Simulation summary

According to SOGGA, La₃Au₃Bi₄ (I4̄3d) (pressurized to 2 GPa) has a computed smallest direct gap of 0.455 eV.

At the HSE06+D3(BJ) level, Mo₃SSe₅ (Cm) (biaxial ε∥ = +1.5%, (001) plane) shows a computed smallest direct gap of 1.875 eV.

According to r²SCAN, Ba₄CaTe₅ (R3̄m) ((0001) biaxial strain, ε∥ = +3%, ε⊥ = 0) has a computed smallest direct gap of 2.463 eV.

At the HSE06@PBE level, CsPbI3 (Cmcm) (on the lattice of TlPbI3) shows a computed smallest direct gap of 2.871 eV.

At the rSCAN level, scheelite-type KTcO₄ (biaxial ε∥ = -1.6%, (001) plane) shows a computed smallest direct gap of 3.721 eV.

At the DD-RSH-CAM level, anatase TiO₂ (I4₁/amd) ([001]–[100] shear strain: +3.38%) shows a computed smallest direct gap of 4.954 eV. As measured, unstrained TiO2 (anatase, I41/amd) has a smallest direct gap of 3.5 eV.

At the r²SCAN level, GeO₂ (P2₁) shows a computed smallest direct gap of 4.166 eV. When GeO2 (rutile, P42/mnm) is measured, the band gap is 4.68 eV.

At the TM level, Be3Zn4S5Se2 (R3m) (+6.75% shear strain between [1-100] and [0001]) shows a computed smallest direct gap of 2.657 eV.

At the GW (G0W0@r2SCAN) level, Ca₂SnSe₄ (Cmmm) shows a computed smallest direct gap of 1.639 eV and a median energy of the optical transitions of 6.471 eV.

At the HSE06 level, NbCoSi (R3̄m) shows a computed smallest direct gap of 0.556 eV, a shear modulus (Hill average) of 94.60 GPa, a Young's modulus (Hill average) of 244.1 GPa, an elastic constant C11 of 310.8 GPa, an elastic constant C12 of 134.6 GPa and an elastic constant C13 of 130.8 GPa.

At the LDA level, BaSnF6 (Fm-3m) (+1.6% biaxial strain in the (111) plane) shows a computed smallest direct gap of 5.660 eV.

According to r²SCAN, SiO2 (P6222) (+0.8% uniaxial strain along [0001]) has a computed smallest direct gap of 6.443 eV. In experiments on unstrained SiO2 (P42/mnm), the optical gap is 8.75 eV (single crystal, 290 K, optical absorption threshold).

According to HSE06, Pb2Sn6Se7S (Cm) (+1% biaxial strain in the (010) plane) has a computed smallest direct gap of 1.041 eV.

At the r²SCAN level, In₄AlP₃Sb₂ (Imm2) (pressurized to 4 GPa) shows a computed smallest direct gap of 0.676 eV.

According to HSE06, Rb₃KBe₂Pb₂ (Pm) has a computed smallest direct gap of 0.693 eV.

At the SCAN level, hcp Ar (P63/mmc) shows a computed smallest direct gap of 9.450 eV. In experiments on Ar (fcc, Fm-3m), the band gap is 14.2 eV.

According to HSEsol, Sr₄Zr₃TiO₁₂ (P4/mmm) (pressurized to 2 GPa) has a computed smallest direct gap of 3.675 eV.

At the HSEsol level, CsLaSTe (R3m) shows a computed smallest direct gap of 2.745 eV.

According to HSE06@PBE, Ag3AsSe3 (R3c) (-1.5% biaxial strain in the (0001) plane) has a computed smallest direct gap of 1.794 eV.

According to HSE06+D3(BJ), Sc₄SSeTe₄ (Cm) has a computed smallest direct gap of 1.271 eV and a hole mass (harmonic mean over directions) of 0.304 m_e.

At the HSE06 level, Ag₄Hf₂Se₅S (Pm) shows a computed smallest direct gap of 1.616 eV and a median energy of the optical transitions of 4.603 eV.

At the HSE06+D3(BJ) level, CH₃N₃O₂Se (P1̄) (pressurized to 4 GPa) shows a computed smallest direct gap of 5.000 eV.

At the HSE06+D3(BJ) level, C₂₀F₁₈N₄ (P1̄) shows a computed smallest direct gap of 2.956 eV.

At the PBEsol+SOC level, Cu₂AlGaO₄ (P6̄m2) shows a computed smallest direct gap of 1.960 eV.